Task: estimate the HSE06 result for Li3NbO4 (Pnma).
Answer: enthalpy of formation -2.50 eV per atom

Q: What does r²SCAN give for Th2B3S2 (I4/mmm)?
A: The crystal density is 7.73 g/cm^3, the atomisation energy per atom is 6.30 eV per atom and the total DOS at the Fermi energy is 0.408 per eV per atom.

Q: What does a learned potential give for Rh2CuIn (Fm-3m) (pair: Cu In)?
A: The ML-potential energy change for the most favourable interchange of two atoms (ML-relaxed cells, not DFT-relaxed) is 0.35 eV and the machine-learned potential energy difference, lowest competing ordering minus the given structure, in cells relaxed by that potential and not by DFT (smallest cells, or any size if clearly below that structure) is 12 meV/atom.

Task: estimate the r2SCANh result for WSb2O6 (P21/c).
Answer: calculated smallest direct gap 1.33 eV, calculated fundamental gap including spin–orbit effects 1.32 eV, crystal density 6.93 g/cm^3 and E_hull (compound itself excluded from the hull) 15 meV/atom
Experiment gives WSb2O6 (tungstibite, P21212) a density of 6.9 g/cm³ (single crystal). Experiment gives WSb2O6 (P-1) a band gap of 2.42 eV (nanostructure, UV-vis absorption edge of a suspension) and a band gap of 2.38 eV (nanostructure, UV-vis absorption edge of a suspension).

Q: What does r2SCAN with spin-orbit coupling give for double perovskite Cs2AgInBr6?
A: The r²SCAN spin-splitting energy ΔE at the VBM is 0.000 meV, the r2SCAN Rashba coefficient αR at the valence band maximum is 0.00 eV Å, the r²SCAN spin-splitting energy ΔE at the CBM is 0.000 meV, the αR (CBM, r2SCAN) is 0.00 eV Å and the valence-band-edge valley splitting calculated with r²SCAN is 0.000 meV.

Q: What does r²SCAN give for K2S2O8 (P-1)?
A: The net spin moment is 0.00 μ_B/atom.

Q: What does HSE06 give for Cs2PbCuCl6 (I4/mmm)?
A: The calculated smallest direct gap is 0.67 eV.

Task: estimate the HSE06 result for Rh2O3(II)-type Fe2O3 (Pbcn).
Answer: average volume per atom 9.8 Å3/atom
Measurements on Fe2O3 (R-3c) find a volume of 10.09 Å³/atom (diffraction).

Task: estimate the r²SCAN result for ordered Mg0.75Zn0.25O (Pm-3m).
Answer: crystal density 4.46 g/cm^3, E_hull (compound itself excluded from the hull) 22 meV/atom and atomisation energy per atom 4.86 eV per atom

Task: estimate the r2SCAN+rVV10 result for ordered PbZr0.5Ti0.5O3 (P4mm).
Answer: crystal density 7.95 g/cm^3, E_hull (compound itself excluded from the hull) 18 meV/atom and atomisation energy per atom 6.10 eV per atom

Q: What does PBE give for TiBe2Si2 (I4/mmm)?
A: The average volume per atom is 12.7 Å3/atom.

Q: What does r²SCAN give for Mg2CdWN4 (Pc)?
A: The average volume per atom is 13.6 Å3/atom.